compound & symmetry & system & functional & result & measured \\
\hline
delta-GaSe & P63mc & +1.2% biaxial strain in the (0001) plane & PBE+D3(BJ) & unit-cell edge length a 3.816 angstrom; c-axis lattice parameter 31.61 angstrom; density 4.955 g/cm³; mean nearest-neighbor separation 2.467 angstrom; minimum first-shell distance around Se 2.487 angstrom; maximum first-shell bond length around selenium 2.488 angstrom & unstrained GaSe (hexagonal): density = 5.03 g/cm³ (300 K); unstrained GaSe (δ, P63mc): a = 3.755, c = 31.99 Å (single crystal, X-ray diffraction) \\
Hf2Zr3Ti3N8 & P2/m & -1.5% biaxial strain in the (001) plane & SevenNet-l3i5 (machine-learned potential) & atomic volume 11.0 A^3/atom & - \\
ordered In0.5Ga0.5N & Cm, #8 & uniaxial strain ε = +1.5% along [001] & DFT (PBEsol) & mh* (harmonic average over directions) 0.185 m0; strain-induced change in total energy 2.196 meV atom⁻¹; uniaxial stress (tension positive) 3.676 GPa & - \\
ReMoO5 & Cc, #9 & under an applied pressure of 4 GPa & DFT-LDA & computed bandgap energy 0.00 eV & - \\
defect chalcopyrite cadmium gallium selenide & I-4, #82 & +1.5% (110) biaxial strain & PET-OMat-S (machine-learned potential) & strain-induced change in total energy 2.537 meV atom⁻¹; direction-averaged in-plane stress σip (positive for tension) 0.982 GPa & - \\
sodium iodide & Fm-3m, #225 & under biaxial strain of +1% in the (111) plane, other dimensions fixed & PBE0 & computed minimum direct energy gap 5.360 eV & unstrained NaI (rock salt, Fm-3m): band gap = 5.9 eV (mostly low-temperature values) \\
Na2CaNI & P4/mmm, #123 & - & DFT (PBE) & unit-cell edge length a 4.963 angstrom; c-axis lattice parameter 4.737 angstrom; density 3.231 g/cm³; mean nearest-neighbor separation 2.626 angstrom; minimum first-shell distance around I 3.430 angstrom; maximum first-shell bond length around iodine 3.509 angstrom & - \\
FePdCo2 & I4/mmm, #139 & +2.4% (001) biaxial strain & r2SCAN+rVV10 & electronic density of states near the Fermi level (within about 0.2 eV) 0.730 states/eV per atom; Fermi-surface average of vF 3.949 10⁵ m/s; near-EF spin polarization -66.44 %; highest spin magnetic moment among all atomic sites 3.047 μB & - \\
4H-silicon carbide & P63mc, #186 & relaxed from P63mc polymorph 1 & DFT (PBEsol) & atomic volume 10.3 A^3/atom & SiC (51-layer polytype, R3m): volume = 10.34 Å³/atom (diffraction) \\
HfZr3O8 & P-4m2 & +3.6% uniaxial strain along [001], other dimensions held & DFT (PBE) & mh* (harmonic average over directions) 1.362 m0; strain-induced change in total energy 10.03 meV atom⁻¹; uniaxial stress (tension positive) 7.407 GPa & - \\
vaterite calcium carbonate (Ama2 model) & - & - & DFT (PBEsol) & E_form -2.32 eV atom⁻¹ & CaCO3 (calcite, R-3c): formation enthalpy = -1206.9 kJ/mol, or -2.5017 eV/atom \\
HfWN2 & P-6m2, #187 & shear strain of +2.25% between the [0001] and [11-20] directions & DFT-LDA & electronic density of states near the Fermi level (within about 0.2 eV) 0.197 states/eV per atom; Fermi-surface average of vF 2.876 10⁵ m/s; strain-induced change in total energy 3.719 meV atom⁻¹; shear stress τ 4.918 GPa & - \\